At the spin-polarised G₀W₀@HSE06 level, the iron molybdenum fluoride FeMoF6 (No. 148) (start: HSE06) shows a HSE06+G0W0 offset of the lowest empty d level above the conduction band minimum of 0.00 eV. At the HSE06 level, LaZnNS (No. 160) shows a calculated direct gap E_g^dir of 3.72 eV and a density of 5.25 g/cm³. According to r2SCAN+D4, molybdenum sesquisulfide (No. 11) (remark: the magnetic order is undecided) has a net spin moment of 0.03 μB/atom. At the r²SCAN level, intermetallic HfOsAl2 (No. 225) shows a heat of formation of -0.33 eV atom⁻¹. At the r²SCAN level, the strontium calcium silicide SrCaSi (No. 62) shows a density of 2.85 g/cm³, an energy relative to competing phases of -21 meV atom⁻¹ and a cohesion energy of 3.40 eV atom⁻¹. At the PBEsol level, NaBa2NCl2 (No. 164) shows a heat of formation of -1.57 eV atom⁻¹. According to r2SCAN+U, the sodium cobalt fluoride Na5Co2F12 (No. 1) has a density of 3.25 g/cm³. According to r²SCAN, the europium gallium tin hydride EuGaSnH (No. 156) has a calculated electronic band gap of 0.00 eV. According to optB86b-vdW, Cd(NH2)I (No. 25) has a net spin moment of 0.00 μB/atom. At the PBEsol+DMFT at 600 K with U = 6.3 eV level, the manganese titanium oxide MnTi2O4 (No. 88) (u: 6.3, double counting: following, kelvin: 600) shows a percentage of magnetic-ion-derived states at the poorer edge of the DMFT gap E_g, reported as 0 if E_g is zero or set by a wide band of 88 %. At the r2SCANh level, the lutetium cadmium tin oxide Lu2CdSnO6 (No. 8) shows a net spin moment of 0.00 μB/atom. According to r²SCAN, LaMnSn2 (P4/nmm) has an average volume per atom of 26.7 Å3/atom. At the a study of an altermagnet's splitting in HSE06 (with r2SCAN+U+rVV10's k-mesh correction) level, TiWBr6 (P42/m) (remark: from a coarse k-mesh) shows a HSE06 mean altermagnetic band splitting of 0.092 eV. At the r2SCAN+rVV10 level, (H3O)2ThBr6 (No. 150) shows a heat of formation of -1.15 eV atom⁻¹. According to r²SCAN, the potassium calcium germanide K2Ca3Ge8 (No. 1) has a density of 3.55 g/cm³ and a cohesion energy of 3.39 eV atom⁻¹. According to r²SCAN, ScMgGe (I4/mmm) has a bulk modulus of 77 GPa. According to r2SCAN+U, the manganese aluminum chromium oxide Mn4Al5Cr3O16 (No. 10) has an average volume per atom of 10.2 Å3/atom. At the r²SCAN level, Cu4Sc2S5 (Cmc21) shows a heat of formation of -1.13 eV atom⁻¹. According to HSE06, NaLiCu2S2 (Pmc21) has a calculated direct gap E_g^dir of 2.36 eV. In experiments on WSi2 (I4/mmm), the volume is 13.48 Å³/atom (diffraction). At the PBE level, tungsten disilicide (No. 63) shows an average volume per atom of 15.1 Å3/atom. As measured, Ag2S (P21/c) has a band gap of 1.0 eV (diffuse reflectance spectroscopy). As measured, Ag2S (acanthite, P21/c) has a density of 7.3 g/cm³ (specific gravity). According to HSEsol, silver sulfide (No. 63) has a calculated direct gap E_g^dir of 2.00 eV and a density of 6.74 g/cm³. According to PBE, intermetallic DyMg7 (No. 229) has a shear modulus μ of 24 GPa and an E of 60 GPa. According to r2SCAN+U+rVV10, the cesium manganese palladium chloride Cs2MnPdCl6 (No. 123) has a heat of formation of -1.66 eV atom⁻¹. According to r²SCAN, the cesium thallium fluoride Cs2TlF5 (No. 63) has a calculated electronic band gap of 3.84 eV. According to HSEsol, Rb2CuSbBr6 (No. 225) has an average volume per atom of 31.2 Å3/atom. According to r2SCANh, Rb2Sr2Te2O9 (P-3m1) has a net spin moment of 0.00 μB/atom. According to r²SCAN, rubidium sesquioxide (No. 161) has a net spin moment of 0.10 μB/atom. At the r²SCAN level, CsYZnS3 (Cmcm) shows a heat of formation of -1.78 eV atom⁻¹. At the HSE06 level, the rubidium bismuth oxide RbBiO2 (No. 15) shows a calculated direct gap E_g^dir of 3.05 eV. In experiments on B3O3F3 (phase not stated), the formation enthalpy is -2454 kJ/mol (298.15 K, solution calorimetry). At the r2SCAN+D4 level, BOF (P3m1) shows a heat of formation of -2.62 eV atom⁻¹. At the r2SCAN+rVV10 level, Tl2OsO2Cl4 (I4/mmm) shows an average volume per atom of 23.3 Å3/atom. At the r²SCAN level, the osmium silicide Os2Si (No. 225) shows a heat of formation of 0.22 eV atom⁻¹.